Computed values

Calculations on orthorhombic RuIrCo3 (Imm2) with r2SCAN yield a density of states within about 0.2 eV of the Fermi level of 1.299 states/eV per atom, a spin polarisation near the Fermi level of -21.28 % and a largest spin moment on one atom of 1.844 μB. With r2SCAN, we obtain for monoclinic Y3CoTe (P21/m) (remark: doubtful: it includes the strain energy of another functional's geometry) a formation energy of -0.67 eV per atom. With MS-PBEl, we obtain for tetragonal BaIrRhSi2 (I-4m2) a density of states within about 0.4 eV of the Fermi level of 0.274 states/eV per atom. Experimentally, MoSe2 (P63/mmc) has a formation enthalpy of -234.2 kJ/mol, or -0.8091 eV/atom (powder, 298.15 K, fluorine-combustion calorimetry). Calculations on MoSe2 (Pa-3) with SevenNet-l3i5 (machine-learned potential) yield a formation energy of -0.24 eV per atom. Calculations on monoclinic ordered Cd0.6Zn0.4S0.6Te0.4 (Cm) with r2SCAN yield a volume of 26.4 Å³ per atom. Calculations on the (010) surface of orthorhombic HfPt3Pd4 (Immm) (thickness t = 9.9 Å) with LDA yield a computed band gap of 0.00 eV. With optPBE-vdW, we obtain for a Na substitutional on Ta in L12 TaCo3 (sublattice concentration 1/8) a density of states within about 0.4 eV of the Fermi level of 1.340 states/eV per atom. Calculations on the (001) surface of monoclinic CrPd2Au6 (C2/m) (thickness t = 12.1 Å) with PET-OMat-S (machine-learned potential) (remark: not the ground state) yield a surface energy of 1.05 J/m². With LDA, we obtain for the (11-20) surface of rhombohedral CaGeO3 (calcium metagermanate) (R-3) (thickness t = 10.3 Å) (remark: doubtful: it includes the strain energy of another functional's geometry) a surface energy of 1.15 J/m². Calculations on a 2D sheet of monoclinic RuInI6 (C2) (1L nanosheet) with HSE06+D3(BJ) yield an ionization potential of 6.50 eV. With HSE12s, we obtain for a (100) film of Ni2AuZn (about 8 Å thick (on the ordered crystal's own axes), with Cu for the outermost Au) a net magnetic moment of 0.50 μB per atom. Experiment gives bulk YRu2 (C14, P63/mmc) a band gap of 0 eV (a metal, no gap). With r2SCAN, we obtain for the (10-10) surface of YRu2 (P63/mmc) (4.5 Å film) a computed band gap of 0.00 eV. With BEEF-vdW, we obtain for Co substituting for Pt (site 2 of 4) in Zr2Pt9Sn (P4/mmm) (1 in 18) a density of states within about 0.4 eV of the Fermi level of 0.334 states/eV per atom, a spin polarisation near the Fermi level of -29.28 %, a net spin moment of the cell of 1.006 μB and a largest spin moment on one atom of 1.057 μB. Calculations on monoclinic La3YNi8 (Cm) with HSE06 yield a density of states within about 0.4 eV of the Fermi level of 0.396 states/eV per atom. Calculations on tetragonal Ca4PdAg (P4/mcc) with mBEEF yield a density of states within about 0.4 eV of the Fermi level of 0.685 states/eV per atom. Calculations on the (100) surface of triclinic HgTl4S2 (P-1) (thickness t = 15.5 Å) with PBEsol yield a surface energy of 0.21 J/m². Calculations on the (11-20) surface of rhombohedral LaAuCu2 (R3m) (thickness t = 6.4 Å) with MACE-MPA-0 (machine-learned potential) yield a surface energy of 0.91 J/m². Calculations on the (100) surface of LaCuAuGe2 (I-4m2) (8.5 Å film) with HSE06 yield a density of states within about 0.2 eV of the Fermi level of 0.369 states/eV per atom. With MS1, we obtain for the (010) surface of Sr3Pd2As3 (Cmcm) (11.2 Å film) (remark: doubtful: it includes the strain energy of another functional's geometry) a surface energy of 0.57 J/m². Calculations on tetragonal Si4C (I41/amd) with r2SCAN yield a density of states within about 0.4 eV of the Fermi level of 0.081 states/eV per atom. With HISS, we obtain for the (110) surface of Mg3HfNi4 (P4/mmm) (6.5 Å film) (remark: doubtful: it includes the strain energy of another functional's geometry) a surface energy of 1.41 J/m². With r²SCAN+D3(BJ), we obtain for a Ca substitutional on Ga (site 1 of 2) in γ-gallium selenide (sublattice concentration 1/14) a lattice constant a of 3.795 Å, a lattice constant c of 24.31 Å, a mean distance from the doped site to its 4 nearest neighbours of 2.851 Å and a change in volume per atom of 3.011 %. Calculations on the (101) surface of tetragonal CsCo2S2 (I4/mmm) (thickness t = 7.1 Å) with PBEsol+DMFT yield a largest lasting moment of a d shell in the paramagnet of 1.616 μB and a largest instantaneous moment of a d shell of 1.897 μB. Calculations on Mg substituting for Pd in B2 PdAl (Pm-3m) (1 in 16) with r2SCAN yield a lattice constant a of 3.064 Å, a mean distance from the doped site to its 8 nearest neighbours of 2.755 Å and a change in volume per atom of 1.172 %. With PBEsol, we obtain for a Sb substitutional on Bi (site 1 of 2) in a sheet of ordered Sn0.5Ge0.5Bi2Te4 (doped with 12.5% antimony) an ionization potential of 4.90 eV. Calculations on neutral Pt on the Fe site in cubic HfFe4Pt (F-43m) (pure-element reservoirs, 24-atom supercell) with HSE06 (remark: doubtful: it includes the strain energy of another functional's geometry) yield a formation energy of -1.13 eV. With HSE06, we obtain for the (100) surface of tetragonal PtNi3 (I4/mmm) (thickness t = 9.0 Å) a computed band gap of 0.00 eV. With PBEsol, we obtain for a N substitutional on C in cubic Mg2Sc6C (Fm-3m) (sublattice concentration 1/4) a substitution energy of -2.38 eV. With PET-OMAD-S (machine-learned potential), we obtain for the (010) surface of monoclinic ordered Ga0.4Al0.6As (Cm) (thickness t = 4.0 Å) a surface energy of 0.63 J/m². With DD-r²SCANH, we obtain for a Sb substitutional on Te (next to 1 Ba, 2 Ca and 3 Sr) in monoclinic ordered Ba0.25Sr0.5Ca0.25Te (P2/m) (sublattice concentration 1/16) (remark: doubtful) a computed widest gap near the Fermi level of 1.227 eV and a computed gap between filled and empty levels of 1.227 eV. Calculations on trigonal NaRhS2 (P-3m1) with AM05 yield a bulk modulus of 73 GPa. With r2SCAN, we obtain for the (110) surface of cubic MnFe2Ge (F-43m) (thickness t = 6.0 Å) (remark: doubtful) a work function of 4.46 eV.